First-principles data

* Mg5HgS4Se2 (P3m1, no. 156), under biaxial strain of -1.5% in the (11-20) plane: hybrid DFT (HSE06) a-axis length 4.092 Å, c-axis length 19.56 Å, volumetric mass density 3.506 g/cc, average distance from each atom to its closest neighbor 2.464 Å, shortest bond length from Hg to its first coordination sphere 2.535 Å, distance from mercury to the furthest atom in its first coordination sphere 2.662 Å
* RuIr7 (Fm-3m): DFT (r2SCAN) a-axis length 7.688 Å, volumetric mass density 21.14 g/cc, average distance from each atom to its closest neighbor 2.718 Å
* Ti2Ni4ZnAl (P-3m1, no. 164): DFT (r2SCAN) a-axis length 3.991 Å, c-axis length 7.536 Å, volumetric mass density 6.754 g/cc, average distance from each atom to its closest neighbor 2.431 Å, shortest bond length from Zn to its first coordination sphere 2.398 Å, distance from zinc to the furthest atom in its first coordination sphere 2.398 Å
* In5PAs4 (Imm2, no. 44), under biaxial strain of +1.5% in the (100) plane: DFT (r2SCAN) a-axis length 4.252 Å, b-axis lattice constant 21.78 Å, c-axis length 6.154 Å, volumetric mass density 5.272 g/cc, average distance from each atom to its closest neighbor 2.626 Å, shortest bond length from P to its first coordination sphere 2.591 Å
* MgCdSn2O6 (R3, no. 146): hybrid DFT (HSE06) a-axis length 5.380 Å, c-axis length 14.47 Å, volumetric mass density 6.455 g/cc, average distance from each atom to its closest neighbor 2.062 Å
* alpha-arsenic tritelluride (C2/m, no. 12), under biaxial strain of -1.6% in the (100) plane: HSE06+D3 a-axis length 14.60 Å, b-axis lattice constant 3.928 Å, c-axis length 9.782 Å, volumetric mass density 6.324 g/cc, average distance from each atom to its closest neighbor 2.677 Å, shortest bond length from Te to its first coordination sphere 2.625 Å; vs experiment: As2Te3 (C2/m): a = 14.4 Å (300 K, on the paper's own axes); unstrained As2Te3 (monoclinic, C2/m): density = 6.25 g/cm³
* CaZnSi (P63/mmc, no. 194), under biaxial strain of -1.5% in the (0001) plane: DFT (r2SCAN) a-axis length 4.134 Å, c-axis length 8.402 Å, volumetric mass density 3.566 g/cc, average distance from each atom to its closest neighbor 2.651 Å, shortest bond length from Zn to its first coordination sphere 2.387 Å, distance from zinc to the furthest atom in its first coordination sphere 2.387 Å
* Nb2MnIn (P4/mmm, no. 123), under biaxial strain of -1% in the (001) plane: DFT (r2SCAN) a-axis length 2.925 Å, c-axis length 7.842 Å, volumetric mass density 8.797 g/cc, average distance from each atom to its closest neighbor 2.681 Å, shortest bond length from In to its first coordination sphere 2.925 Å, distance from indium to the furthest atom in its first coordination sphere 3.129 Å
* TeAsI (P21/m, no. 11): HSE06+D3 a-axis length 7.019 Å, b-axis lattice constant 4.031 Å, c-axis length 7.050 Å, volumetric mass density 5.488 g/cc, average distance from each atom to its closest neighbor 2.800 Å, conventional unit-cell parameter β 92.01 °
* Ni3Cu5 (P4mm, no. 99): DFT-PBEsol a-axis length 3.522 Å, c-axis length 7.073 Å, volumetric mass density 9.344 g/cc, average distance from each atom to its closest neighbor 2.471 Å
* Pd4In3Sn3 (P2/c, no. 13): DFT (r2SCAN) a-axis length 5.573 Å, b-axis lattice constant 9.198 Å, c-axis length 8.009 Å, volumetric mass density 9.111 g/cc, average distance from each atom to its closest neighbor 2.744 Å, conventional unit-cell parameter β 90.29 °
* URu2Si2 (I4/mmm, no. 139): DFT-PBEsol (remark: not the ground state) a-axis length 4.098 Å, c-axis length 9.468 Å, volumetric mass density 10.37 g/cc, average distance from each atom to its closest neighbor 2.518 Å; vs experiment: a = 4.13, c = 9.6 Å (diffraction), density = 10.1 g/cm³ (body-centred tetragonal)